DFT results

When alpha-FeP4 is calculated with revPBE+D3, the lattice constant a is 4.537 Å, the lattice constant b is 13.446 Å, the lattice constant c is 6.883 Å and the cell angle β is 101.51 degrees.
We ran r²SCAN, corrected for spin-orbit coupling on rock-salt UO and found that its energy of formation is -2.56 eV per atom.
We ran QSGW with the vertex on orthorhombic ZnAs (space group Pbca) (geometry: r2SCAN) and found that its calculated least direct gap is 1.38 eV.
We ran PBE+D3 on orthorhombic BaEr2ZnO5 (space group Pnma) and found that its static permittivity is 20.2. In the lab, it shows a static permittivity of 16.3 (ceramic, at 9.9 GHz).
We ran r²SCAN0 on cubic YbTe (space group Fm-3m) and found that its calculated band gap is 2.16 eV. Experiment gives it a band gap of 1.8 eV (from the 4f states to the 5d bands, at an unstated temperature).
When monoclinic CuF2 is calculated with GGA-PBE, the calculated band gap is 0.73 eV.
We ran BEEF-vdW, with its ensemble's spread on theta-Fe3C and found that its energy of formation is 0.10 eV per atom. Experiment gives it a formation enthalpy of 21 kJ/mol (298 K).
We ran HSE on orthorhombic GdScO3 (geometry: r2SCAN) (remark: on the structure from r²SCAN) and found that its electronic permittivity is 4.21.